First-principles data

Crystal	Space group	Method	Volume per atom [Å^3/atom]	experiment
Sc3O2F5	Pnma	DFT-r2SCAN	10.7	-
SnBiAg2Se4	R3m	DFT-r2SCAN	24.5	-
Cr3YO9	P1	r²SCAN+U	13.2	-
In2PbRb2O6	C2/m	DFT-r2SCAN	17.0	-
K4BaNp3O12	Im-3m	r²SCAN+U	16.8	-
GaCuPtBa	R3m	DFT-r2SCAN	23.3	-
C6H2N3O7Tl	P21/c	r²SCAN+rVV10	11.5	volume 12.70 Å³/atom (diffraction)
Yb7Au3	P63mc	DFT-r2SCAN	28.4	volume 30.34 Å³/atom (diffraction)
C14H8Cl2O2	P2/c	r²SCAN+rVV10	10.8	-
AlCo2Ta2Sb	I-42d	DFT-r2SCAN	16.4	-
Pb3Te2Cl2	C2/m	r²SCAN+rVV10	35.0	-
AuAgSc	I4mm	DFT-r2SCAN	18.4	-
La4SbNSe2	Cmcm	r²SCAN+rVV10	28.7	-
Zn3Ru2Y3	Cmcm	DFT-r2SCAN	20.0	-
GaCr5S8	Cm	DFT-r2SCAN	18.5	-
Zn3Cu2Ba	P6/mmm	DFT-r2SCAN	18.5	-
Zn2AgNaF6	C2/c	DFT-r2SCAN	13.2	-
Co2Rb3F9	C2	r²SCAN+U	15.7	-
Au4Zn2In	R-3m	DFT-r2SCAN	18.2	-
Al2CaKF9	C2221	DFT-r2SCAN	12.7	volume 12.83 Å³/atom (diffraction)
ScMgPd4Ga2	R-3m	DFT-r2SCAN	15.4	-
TiMgB4	P6/mmm	DFT-r2SCAN	9.1	-
MnCs4Br6	R-3c	r²SCAN+U+rVV10	39.4	-
Ni2CrO5B	Pbam	r²SCAN+U	9.3	-